Calculated properties

r2SCAN predicts that cubic SrSe (strontium monoselenide) (Fm3̄m) has a computed smallest direct gap of 3.268 eV. Measurements on it find a smallest direct gap of 4.47 eV (NaCl type, single crystal, 2 K, direct gap at X point).
PBEsol predicts that α-tungstic oxide (P4/ncc) has a computed smallest direct gap of 0.994 eV. In the lab, WO3 (P21/c) shows a smallest direct gap of 3.5 eV (direct optical gap, photoelectrochemical).
HSE06@PBE gives monoclinic In₂Al₃SbAs₄ (Cm) a computed smallest direct gap of 0.932 eV.
LDA gives cubic ZrPtSi (F4̄3m) (-0.5% equibiaxial strain in (001)) a computed smallest direct gap of 1.839 eV.
r2SCAN+D3(BJ) gives monoclinic Ga₇AlP₃As₅ (Cm) a computed smallest direct gap of 1.466 eV.
vdW-DF gives a 2D slab of MoSeTe a computed smallest direct gap of 1.071 eV.
HSE06@PBE predicts that tetragonal Rb₃TaO₈ (I4̄2m) has a computed smallest direct gap of 5.646 eV.
r2SCAN+D3(BJ) predicts that γ-indium(II) selenide (under 3 GPa pressure) has a computed smallest direct gap of 0.915 eV. When InSe (rhombohedral, R3m) at ambient pressure is measured, the smallest direct gap is 1.35 eV.
PBE predicts that monoclinic Ga₃AlB₂N₆ (Cm) (under 4 GPa pressure) has a computed smallest direct gap of 3.013 eV.
PBE+D3(BJ) gives demicheleite-(Cl) (bismuth sulfide chloride) ((001)-plane biaxial strain: +3%, cell clamped out of plane) a computed smallest direct gap of 1.845 eV. In experiments on unstrained BiSCl (Pnma), the band gap is 1.89 eV (experimental value quoted from Springer Materials).
GW (G0W0 from PBE) predicts that Li4BaSe2I2 (P4/mmm) has a computed smallest direct gap of 3.056 eV.
PBE0 gives YYbAl2O6 (P-3m1) (+2.4% shear strain between [1-100] and [0001]) (remark: 4f levels left out) a computed smallest direct gap of 6.484 eV.
PBE+D3(BJ) gives hexagonal ordered Mo₀.₅W₀.₅S₂ (P6̄m2) a computed smallest direct gap of 1.544 eV. Experimentally, Mo0.5W0.5S2 (alloy, 2H, P63/mmc) has a smallest direct gap of 1.94 eV (80 K, reflectance spectroscopy).
PBEsol gives rock-salt cuprous chloride a computed smallest direct gap of 1.790 eV. When CuCl (F-43m) is measured, the band gap is 3.4 eV.
PBEsol+D3 predicts that rhombohedral AlBiO₃ (R3̄) (-1.2% equibiaxial strain in (0001)) (remark: doubtful: it relaxed to a cell whose proportions differ from the given one's by over 8%) has a computed smallest direct gap of 2.893 eV.
PBEsol predicts that C (Fd-3m) has a computed smallest direct gap of 5.562 eV. When it is measured, the smallest direct gap is 7.3 eV (diamond, 298 K).
r2SCAN gives tetragonal Li₂ZnSnS₄ (I4̄2m) (under uniaxial strain of +0.75% in the [100] direction) a computed smallest direct gap of 2.273 eV. Measurements on unstrained Li2ZnSnS4 (Pc) find a band gap of 2.87 eV (powder, diffuse reflectance).
HSE06@PBE gives trigonal CdZn₂Te₃ (P3m1) (ε = +2% along [11̄00], all other strain components zero) a computed smallest direct gap of 1.366 eV.
PBEsol gives monoclinic Mg₂CdZnO₄ (Pm) (+1% equibiaxial strain in (001)) a computed smallest direct gap of 1.153 eV.
GW (G0W0 from PBE) predicts that tetragonal ordered Ga₀.₅Al₀.₅Sb (P4̄m2) has a computed smallest direct gap of 1.230 eV.
PBE gives Sr2TiSnO6 (P4/mmm) (on the lattice of Ba2TiSnO6) a computed smallest direct gap of 2.201 eV.
PBE gives 27R-carborundum (+1% equibiaxial strain in (0001)) a computed smallest direct gap of 3.181 eV. Experiment gives unstrained SiC (3C, F-43m) a smallest direct gap of 6.0 eV (298 K).
mBJ predicts that wurtzite indium(III) phosphide has a computed smallest direct gap of 1.708 eV. Measurements on InP (P63mc) find a band gap of 1.42 eV (nanostructure, 300 K, photoluminescence).
PBEsol gives tetragonal TiO₂ (titania) (P4₂/nmc) a computed smallest direct gap of 2.444 eV. As measured, TiO2 (anatase, I41/amd) has a smallest direct gap of 3.5 eV.